When sodium selenide (space group P63/mmc) is calculated with DFT-PBEsol, the formation energy from the elements is -0.93 eV/atom. As measured, Na2Se (Fm-3m) has a formation enthalpy of -342 kJ/mol (298 K, thermochemical tables).
When Cs2TlBiCl6 (space group Fm-3m) is calculated with PW91 (remark: doubtful: it includes the strain energy of another functional's geometry), the formation energy from the elements is -1.65 eV/atom.
We ran PBE+U on Gd3NiSn2 (space group Pnma) and found that its formation energy from the elements is -0.65 eV/atom.
When ScSb3SeTe5 (space group Cm) is calculated with DFT (LDA), the formation energy from the elements is -0.37 eV/atom.
We ran DFT-PBEsol on Mn3Ag2Cu5 (space group P4/mmm) and found that its formation energy from the elements is 0.22 eV/atom.
When cubic perovskite potassium bismuthate (space group Pm-3m) is calculated with DFT-PBE, the formation energy from the elements is -1.06 eV/atom.
We ran revPBE+D3(BJ) on Li2HgI4 (space group I-4) and found that its formation energy from the elements is -1.16 eV/atom.
When delta3-molybdenum mononitride is calculated with SevenNet-l3i5 (machine-learned potential), the formation energy from the elements is -0.43 eV/atom. In experiments on MoN (phase not stated), the formation enthalpy is -17 kcal/mol.
We ran DFT-PBEsol on rubidium hexafluoronickelate(IV) (space group Fm-3m) and found that its formation energy from the elements is -2.38 eV/atom.
We ran rev-vdW-DF2 on molybdenum diboride (space group P63/mmc) (remark: doubtful: it includes the strain energy of another functional's geometry) and found that its formation energy from the elements is -0.35 eV/atom. In experiments on MoB2 (phase not stated), the formation enthalpy is -23 kcal/mol (298 K).
We ran DFT (LDA) on KAgPdBr4 (space group Pmmm) and found that its formation energy from the elements is -0.94 eV/atom.
We ran DFT-PBE on BaSrZr2O6 (space group Pmm2) and found that its formation energy from the elements is -3.29 eV/atom.